{"formula": "rock-salt NaI", "xc": "PBE0", "Debye temperature [K]": 160, "measured": "Debye temperature = 164 K (calorimetric, near 0 K, from T^3 law)"}
{"formula": "CrB-type NbB", "sg": "Cmcm", "xc": "HSEsol", "Debye temperature [K]": 803, "measured": "Debye temperature = 566 K (calorimetric, traces of Nb3B2, low-temperature specific heat)"}
{"formula": "B2 TlCl", "xc": "r²SCAN", "remark": "without LO-TO splitting", "highest zone-center phonon [cm⁻¹]": 46, "measured": "zone-centre TO phonon = 63 cm⁻¹ (infrared reflectivity oscillator fit)"}
{"formula": "Nb-Rh compound NbRh3", "sg": "Pm-3m, no. 221", "xc": "rVV10", "formation energy [eV per atom]": -0.52}
{"formula": "rock-salt MgS", "sg": "Fm-3m, no. 225", "xc": "PBE+D3", "remark": "of the electrons alone, at long wavelengths", "refractive index": 2.33, "birefringence": 0.000, "measured": "refractive index = 2.271 (at 589 nm, 298 K)"}
{"formula": "TbPO4", "sg": "I4_1/amd, no. 141", "xc": "rVV10", "bulk modulus [GPa]": 146}
{"formula": "millerite (NiS)", "sg": "R3m, no. 160", "xc": "OFR2", "spin moment of Ni [μB]": 0.00, "measured": "NiS (P63/mmc): ordered moment = 1.66 μB (for Ni, 4.2 K, neutron powder diffraction)"}
{"formula": "rock-salt PbTe", "sg": "Fm-3m, no. 225", "xc": "BLYP", "formation energy [eV per atom]": -0.46, "measured": "formation enthalpy = -68.6 kJ/mol (cubic, 298 K)"}
{"formula": "spinel MoAg2O4", "xc": "BLYP", "lattice constant a [Å]": 9.586, "measured": "a = 9.279 Å (cubic)"}
{"formula": "iron oxide Fe4O5", "sg": "Cmcm, no. 63", "xc": "r²SCANh", "isotropic shear modulus [GPa]": 86.8, "isotropic Young's modulus [GPa]": 229, "isotropic Poisson's ratio": 0.318, "elastic constant C11 [GPa]": 380, "elastic constant C12 [GPa]": 144, "elastic constant C13 [GPa]": 130}
{"formula": "rhodium silicide RhSi", "sg": "P2_1/c, no. 14", "xc": "B3LYP", "computed least direct gap [eV]": 0.71}
{"formula": "FePS3", "sg": "C2/m, no. 12", "xc": "BLYP", "remark": "it relaxed far from the starting structure", "lattice constant a [Å]": 6.036, "lattice constant b [Å]": 10.595, "lattice constant c [Å]": 11.602, "cell angle β [degrees]": 101.15, "measured": "a = 5.958, b = 10.31, c = 6.73 Å (powder X-ray diffraction, on the paper's own axes)"}
{"formula": "A15 Nb3Sn", "sg": "Pm-3n", "xc": "rev-vdW-DF2", "formation energy [eV per atom]": -0.18, "measured": "NbSn0.3333 (alloy, Pm-3n): formation enthalpy = -21.59 kJ/mol, or -0.1678 eV/atom (298 K, Knudsen effusion mass spectrometry at high temperature)"}
{"formula": "rubidium copper vanadium sulfide Rb2CuVS4", "sg": "Fddd, no. 70", "xc": "RPBE", "formation energy [eV per atom]": -1.02}
{"formula": "spinel Cr2NiO4", "sg": "Fd-3m, no. 227", "xc": "RPBE", "formation energy [eV per atom]": -1.48, "measured": "formation enthalpy = -1375.7 kJ/mol (cubic, 298 K)"}
{"formula": "Ce-Ni-Al compound CeNi2Al3", "sg": "P6/mmm, no. 191", "xc": "BLYP", "lattice constant a [Å]": 5.384, "lattice constant c [Å]": 4.068, "measured": "a = 5.329, c = 4.052 Å (polycrystal, powder X-ray diffraction)"}